DFT results

HSE06 run on Ni2AuCu in P4mm, (110) surface, 3.8 Å film finished: theoretical electronic band gap = 0.00 eV
HSE06 run on Ba₂MgBi₂(100) slab in Cmc2₁, no. 36, 7.5 Å film finished: theoretical electronic band gap = 0.42 eV
r2SCAN run on PbCdOCl₂(001) slab in P2₁/c, no. 14, 8.9 Å film finished: theoretical electronic band gap = 2.73 eV
OFR2 run on Ba₃Sr₃TiO₈ in C2/m, no. 12 finished: theoretical electronic band gap = 2.45 eV
HSE06 run on MgCdO₂ in Pmmn, no. 59 finished: theoretical electronic band gap = 2.56 eV
HISS run on SrGeOSe2 in P212121 finished: theoretical electronic band gap = 3.99 eV [lab value: band gap 3.16 eV (UV-vis diffuse reflectance)]
HSE06 run on NbAu2Zn3 in P4/mmm finished: theoretical electronic band gap = 0.00 eV
r²SCAN+SOC run on ScPd₆Sn₂ in P-62m, no. 189 finished: theoretical electronic band gap = 0.00 eV
HSE06 run on MgCu₂SiSe₃Te in Cm, no. 8 finished: theoretical electronic band gap = 1.82 eV
MGGAC run on CaMgAuIn in Cmc2₁, no. 36 finished: theoretical electronic band gap = 0.00 eV
r²SCAN+rVV10 run on ScPd₅Ge₂ in Immm, no. 71 finished: theoretical electronic band gap = 0.00 eV
r2SCAN run on Be₆NiZn(11-20) slab in R-3m, no. 166, 9.2 Å film finished: theoretical electronic band gap = 0.00 eV